Q: What does GFN1-xTB (tight binding) give for Ge2Si [Imm2] (remark: without LO-TO splitting)?
A: The ω_max(Γ) is 324 cm-1.

Task: estimate the RPBE result for rhombohedral W-Ru compound W2Ru3 [R-3m].
Answer: density of states N(E) averaged over approximately E_F ± 0.2 eV 1.216 states/eV per atom

Task: estimate the r²SCAN result for wurtzite silicon carbide (starting from the wurtzite structure).
Answer: heat of formation -0.36 eV atom⁻¹
In the lab, SiC (phase not stated) shows a formation enthalpy of -65.3 kJ/mol (298 K).

Q: What does PBE+U give for tetragonal Mg-Gd-Ni compound MgGd2Ni2 [P4/mbm]?
A: The volume per atom is 20.8 Å³ per atom.

Task: estimate the PBEsol result for a sheet of SnGePCl (+0.75% biaxial strain in its plane).
Answer: ionization energy 5.59 eV

Q: What does PW91 give for cubic BZO (-2.4% uniaxial strain parallel to [110])?
A: The energy difference ΔE with respect to the unstrained lattice is 6.204 meV/atom and the uniaxial stress (tension positive) is -5.493 GPa.

Task: estimate the PET-OMAD-S (machine-learned potential) result for monoclinic Al2 B3 N4 P1 [Cm].
Answer: lowest zone-center optical phonon frequency (negative if imaginary) 173.8 cm-1

Task: estimate the PBE result for wolframite-type magnesium tungsten oxide.
Answer: Mg-site bond length averaged over the 6 nearest neighbours 2.118 Å

Q: What does PBE give for trigonal Ge2 Se1 Sn4 Te5 [P3m1] ((0001) in-plane biaxial strain of +1.5%)?
A: The harmonic average of the effective mass of holes over crystal directions is 0.123 m0, the energy difference ΔE with respect to the unstrained lattice is 2.755 meV/atom and the direction-averaged in-plane stress σ_ip (positive for tension) is 0.998 GPa.

Q: What does SevenNet-0 (machine-learned potential) give for MoAlB3 [Cm]?
A: The arithmetic mean of the Voigt and Reuss shear moduli is 75.35 GPa and the VRH Young's modulus is 201.3 GPa.

Q: What does PBE give for wurtzite gallium antimonide?
A: The volume per atom is 30.0 Å³ per atom.

Task: estimate the RPBE result for hexagonal manganese bismuth [P6_3/mmc] (FM state).
Answer: density of states N(E) averaged over approximately E_F ± 0.4 eV 0.498 states/eV per atom, spin polarization near E_F -5.50 % and largest atomic spin magnetic moment 3.636 μ_B
When MnBi (low-temperature phase (LTP), P63/mmc) is measured, the ordered moment is 3.8 μB (for Mn, low temperature, approximate, neutron scattering).

Q: What does r²SCAN give for rhombohedral Mo2CoPtSi2 (molybdenum cobalt platinum silicide) [R-3m]?
A: The density of states N(E) averaged over approximately E_F ± 0.2 eV is 0.767 states/eV per atom.

Task: estimate the r²SCAN result for Cu5AgSn2 [Pmm2] (remark: doubtful: it includes the strain energy of another functional's geometry).
Answer: heat of formation 0.07 eV atom⁻¹

Q: What does HSE06@PBE give for monoclinic Bi2 Ge2 Se1 Te4 [Cm]?
A: The calculated direct gap E_g,dir is 0.443 eV.

Task: estimate the PBE+D3(BJ) result for monoclinic Cl2 Sb2 Sc1 Ta1 [P2/m].
Answer: shortest Cl–neighbor distance in the first coordination shell 2.517 Å and longest Cl–neighbour distance in the first coordination sphere 2.566 Å

Task: estimate the HSE06@PBE result for In3GaAlP2As3 [Cm].
Answer: calculated direct gap E_g,dir 1.123 eV

Q: What does rev-vdW-DF2 give for orthorhombic B1 Ga1 N2 [Pmm2]?
A: The calculated direct gap E_g,dir is 2.248 eV.

Q: What does r²SCAN give for orthorhombic MnVO4 (manganese vanadium oxide) [Cmmm] ((001) in-plane biaxial strain of +2%)?
A: The density of states N(E) averaged over approximately E_F ± 0.2 eV is 0.276 states/eV per atom, the spin polarization near E_F is 99.90 % and the largest atomic spin magnetic moment is 3.136 μ_B.

Task: estimate the revTPSS result for monoclinic ordered Mg0.25Zn0.75O [Pm].
Answer: calculated E_g 1.24 eV
When Mg0.25Zn0.75O (alloy, P63mc) is measured, the band gap is 3.83 eV (film, optical absorption).

Task: estimate the MACE-MPA-0 (machine-learned potential) result for monoclinic aluminium tantalate [C2/c] (remark: doubtful).
Answer: heat of formation -3.04 eV atom⁻¹

Task: estimate the PBEsol result for a sheet of MoReS4.
Answer: heat of formation -0.65 eV atom⁻¹

Task: estimate the PET-OMat-S (machine-learned potential) result for face-centered cubic elemental silver.
Answer: bulk modulus K 87 GPa
Measurements on it find a bulk modulus of 100.7 GPa (fcc).

Q: What does PBEsol give for hexagonal yttrium oxide sulfide?
A: The static dielectric constant ε_0 is 13.7.
Experimentally, it has a static permittivity of 18 (approximate value).